According to PBEsol, CrMn<sub>2</sub>ZnO<sub>6</sub> in R3 (+1.5% (0001) biaxial strain, out-of-plane dimension fixed) has a largest atomic spin magnetic moment of 3.154 μB, a strain-induced change in total energy of 5.877 meV/atom and an average in-plane stress (σ<sub>xx</sub> + σ<sub>yy</sub>)/2 (tensile > 0) of 6.908 GPa. According to PBEsol, Y5Mo2O12 in C2/m (+3% uniaxial strain along [100], other dimensions held) has a largest atomic spin magnetic moment of 0.316 μB, a strain-induced change in total energy of 9.846 meV/atom and a uniaxial normal stress (compression negative) of 8.359 GPa. According to r2SCAN, GdY3Cu2O8 in Amm2 (-1% uniaxial strain along [010]) has a largest atomic spin magnetic moment of 6.907 μB, a strain-induced change in total energy of 1.428 meV/atom and a uniaxial normal stress (compression negative) of -3.694 GPa. According to LDA+U, CrGe2F6 in P-1 has a largest atomic spin magnetic moment of 3.721 μB. At the HISS level, CsDySe<sub>2</sub> in R-3m (fixed DyTlSe<sub>2</sub> cell) shows a largest atomic spin magnetic moment of 4.880 μB. According to HSE06, Co<sub>3</sub>RbO<sub>6</sub> in C2/m has a largest atomic spin magnetic moment of 1.117 μB. At the r2SCAN level, CuGdF<sub>6</sub> in R-3m (fixed LaCuF<sub>6</sub> cell) shows a largest atomic spin magnetic moment of 6.761 μB. At the optB86b-vdW+U level, C16H24Br4CuN2 in C2 shows a largest atomic spin magnetic moment of 0.458 μB. At the HSE06 level, TaMoTiO<sub>6</sub> in P-31c (uniaxial [11-20] strain of -3%) shows a largest atomic spin magnetic moment of 2.504 μB. At the HSEsol level, PtSn<sub>2</sub>VSe<sub>8</sub> in P3m1 shows a largest atomic spin magnetic moment of 1.567 μB. According to LDA, KMn2S2 in I4/mmm (remark: doubtful: the result may owe much to the strain of another method's geometry) has a largest atomic spin magnetic moment of 1.965 μB. At the r2SCAN level, NiRhF6 in P-3 shows a largest atomic spin magnetic moment of 1.684 μB. At the WC level, Pd<sub>3</sub>Fe in Pmmn (spiral order, spins rotating in 90° steps) shows a largest atomic spin magnetic moment of 3.284 μB and a relative energy ΔE (FM start = 0) of 99.19 meV per Fe atom. In experiments on Pd3Fe (Cu3Au type, Pm-3m), the ordered moment is 2.7 μB (for Fe). At the HSE06 level, H<sub>4</sub>MnNBr<sub>3</sub> in P6<sub>3</sub> (remark: not the ground state) shows a largest atomic spin magnetic moment of 4.557 μB. At the B1WC level, C<sub>6</sub>H<sub>14</sub>Cl<sub>4</sub>CoN<sub>2</sub> in P2<sub>1</sub>/c shows a largest atomic spin magnetic moment of 2.560 μB. At the SCAN level, PbNiTi in F-43m (fixed TiPtPb cell) shows a largest atomic spin magnetic moment of 0.000 μB. At the r2SCAN+D3(BJ) level, SO<sub>4</sub> in C2/c shows a largest atomic spin magnetic moment of 0.422 μB. At the HSE06 level, MnScF<sub>5</sub> in C2/c shows a largest atomic spin magnetic moment of 4.383 μB. At the HSE06 level, Ti<sub>2</sub>TaHfO<sub>8</sub> in C2/m (biaxial ε<sub>∥</sub> = +1.5%, (001) plane) shows a largest atomic spin magnetic moment of 0.462 μB. According to r2SCANh, RbFeF6 in R-3m (spins up-up-down) has a largest atomic spin magnetic moment of 2.674 μB and a relative energy ΔE (FM start = 0) of -0.589 meV per Fe atom. According to LDA, R-phase bismuth ferrite (sheared by +6.75% between the [1-100] and [0001] axes) has a largest atomic spin magnetic moment of 3.823 μB. In the lab, unstrained BiFeO3 (rhombohedrally distorted perovskite, R3c) shows an ordered moment of 4.11 μB (single crystal, for Fe). At the PBEsol level, CrRbS<sub>2</sub> in C2/c shows a largest atomic spin magnetic moment of 1.186 μB. At the PBEsol+SOC level, MnCu<sub>2</sub>SiS<sub>3</sub>Se in Cm (at a pressure of 7.5 GPa) shows a largest atomic spin magnetic moment of 4.116 μB and a largest single-atom μ<sub>orb</sub> (magnitude) of 0.005 μB. According to r2SCAN, MnK<sub>2</sub>GeF<sub>6</sub> in R-3 (biaxial ε<sub>∥</sub> = -2%, (0001) plane) has a largest atomic spin magnetic moment of 4.577 μB, a strain-induced change in total energy of 4.031 meV/atom and an average in-plane stress (σ<sub>xx</sub> + σ<sub>yy</sub>)/2 (tensile > 0) of -1.867 GPa. According to r2SCAN, CrAgBaTe<sub>3</sub> in P2<sub>1</sub>/m (ferromagnetic (010) planes stacked antiferromagnetically) has a largest atomic spin magnetic moment of 3.341 μB and an energy relative to the FM-initialized state of 32.14 meV per Cr atom. According to r2SCAN, V<sub>3</sub>Pb<sub>2</sub>O<sub>8</sub> in C2/m (fixed Pb<sub>2</sub>Ti<sub>3</sub>O<sub>8</sub> cell) has a largest atomic spin magnetic moment of 1.067 μB. At the HSE06 level, PuBr3 in P63/m shows a largest atomic spin magnetic moment of 4.997 μB. At the SCAN+rVV10 level, Cr<sub>2</sub>S<sub>2</sub>ClI in Pmm2 shows a largest atomic spin magnetic moment of 3.003 μB. According to HISS, MnSrAs<sub>2</sub> in I4/mmm (at a pressure of 1.5 GPa) has a largest atomic spin magnetic moment of 4.033 μB. According to r2SCAN, Cs2FeH4 in I4/mmm has a largest atomic spin magnetic moment of 2.019 μB. At the HSE06 level, WFeO<sub>4</sub>Cl in Pmmn (↑↑↓↓ spin order) shows a largest atomic spin magnetic moment of 4.190 μB and a relative energy ΔE (FM start = 0) of -2.689 meV per Fe atom. At the PBEsol+SOC level, CaFeSb2O6 in R3 shows a largest atomic spin magnetic moment of 3.607 μB and a largest single-atom μ<sub>orb</sub> (magnitude) of 0.077 μB.